Calculated properties

formula; symmetry; system; measured; functional; remark; result
Ba₃MgO; Pm-3m; -; -; WC; -; density of states within about 0.4 eV of the Fermi energy 0.941 states/eV per atom
beta-Si₃N₄; -; rhodium atom occupying a silicon lattice site (Rh_Si), site fraction 1/18; -; r2SCAN; -; "total magnetization of the cell 1 μ_B; maximum spin magnetic moment on a single atom 0.436 μ_B"
Hf3Zn2; P4/mmm; (101) surface, 12.7 Å film; -; PBEsol; -; density of states within about 0.2 eV of the Fermi energy 0.844 states/eV per atom
Ca₃Mg₃In₂; P-62m; neutral indium monovacancy (V_In), 24-atom supercell; -; HSE06; -; density of states within about 0.4 eV of the Fermi energy 0.546 states/eV per atom
Nb₃AuN; R-3m; indium atom occupying a gold lattice site (In_Au), site fraction 1/7; -; PBEsol; -; ΔE_sub 0.56 eV
Sr₂PtNi₃Ge₄; P-4m2; neutral germanium monovacancy (V_Ge) (site 1 of 3), relative to the pure elements, supercell of 30 atoms; -; r2SCAN; -; energy of formation 1.91 eV
orthorhombic Cu₂ZnGeS₄; -; -; a = 7.509, b = 6.479, c = 6.192 Å (powder, on the paper's own axes); r2SCAN; -; "lattice constant a 7.413 Å; cell parameter along the b axis 6.482 Å; lattice constant c 6.170 Å"
Ta₈Pt (001); Fmmm; t_film = 20.5 Å; -; r²SCAN+SOC; -; density of states within about 0.2 eV of the Fermi energy 0.911 states/eV per atom
Bi₄As₃; R-3m; lead atom occupying a bismuth lattice site (Pb_Bi) (3-fold site), site fraction 1/16; -; LDA; -; density of states within about 0.4 eV of the Fermi energy 0.477 states/eV per atom
Sr₂AuIn₃; Cm; neutral gold monovacancy (V_Au), relative to the pure elements, supercell of 24 atoms; -; PBEsol; -; energy of formation 1.74 eV
Fe₅Pt₆Ni; Cmmm; neutral iron monovacancy (V_Fe) (site 1 of 3), 36-atom supercell; -; r2SCAN; -; "density of states within about 0.4 eV of the Fermi energy 0.613 states/eV per atom; spin polarization around the Fermi energy -53.40 %; total magnetization of the cell 55.47 μ_B; maximum spin magnetic moment on a single atom 3.478 μ_B"
Ca₃Sn; P6₃/m; neutral interstitial calcium (Caᵢ), supercell size: 24 atoms, chemical potential limit: Ca-rich; -; HSE06; doubtful: it includes the strain energy of another functional's geometry; energy of formation 3.66 eV
VRuCoGa; P4mm; (110) surface, 8.4 Å film; -; PBEsol; -; "density of states within about 0.2 eV of the Fermi energy 0.567 states/eV per atom; maximum spin magnetic moment on a single atom 0.000 μ_B; spin polarization around the Fermi energy 0.76 %"
Ca₃Pt₂Ga₉; C2/m; neutral calcium-on-platinum antisite defect (Ca_Pt), 28-atom supercell; -; rev-vdW-DF2; -; density of states within about 0.4 eV of the Fermi energy 0.286 states/eV per atom
SrLaTi₂O₆; Pmn2₁; carbon atom occupying an oxygen lattice site (C_O) (site 3 of 4), site fraction 1/24; -; PBEsol; -; density of states within about 0.4 eV of the Fermi energy 0.207 states/eV per atom
La₂GeS₅ (100); Pbam; t_film = 3.9 Å; -; r²SCAN+rVV10; -; ionization energy 6.18 eV